Lattice constant a: calculated and measured

L21 Ru2MnSi. Calculations give 5.858 Å with MS2, 5.887 Å with DFT-HSE06, 5.883 Å with DFT-r2SCAN, 5.997 Å with BLYP, 5.836 Å with AM05, 5.802 Å with DFT (LDA), 5.846 Å with DFT-PBEsol and 5.886 Å with PBE0. Experiment gives 5.887 Å (powder).

Sr-hardystonite (Sr2ZnSi2O7). Calculations give 8.018 Å with DFT-HSE06. In the lab it is 7.956 Å (single crystal, single-crystal X-ray diffraction).

DyCuAs2 (P4/nmm). Calculations give 3.862 Å with DFT-PBEsol. In the lab it is 3.884 Å (295 K, diffraction).

millerite (NiS) (R3m). Calculations give 9.879 Å with PBE0, 9.473 Å with revTPSS, 9.505 Å with DFT-r2SCAN, 9.879 Å with DFT-HSE06, 9.575 Å with DFT-PBE, 9.509 Å with optB86b-vdW, 9.969 Å with r2SCAN0 and 9.685 Å with HSEsol. Experiment gives 9.589 Å (millerite, hexagonal setting, crystal structure quoted from earlier work).

EuAuSb (P63/mmc). Calculations give 4.666 Å with DFT-PBEsol, 4.706 Å with PBE0, 4.834 Å with BLYP, 4.624 Å with DFT (LDA), 4.679 Å with r2SCAN+D3, 4.665 Å with AM05, 4.741 Å with DFT-PBE and 4.698 Å with DFT-r2SCAN. In the lab it is 4.669 Å (Ni2In type, powder, X-ray diffraction) and 4.671 Å (X-ray diffraction).

TmRe2 (P63/mmc). Calculations give 5.335 Å with DFT-PBEsol. Experiment gives 5.359 Å (MgZn2 type (C14)).

HoFe4Ge2 (P42/mnm). Calculations give 7.203 Å with DFT-PBE. In the lab it is 7.255 Å (ZrFe4Si2 type).

Ba2Ag2NiO2Se2 (I4/mmm). Calculations give 4.204 Å with DFT-r2SCAN. In the lab it is 4.21 Å (5 K, powder neutron diffraction).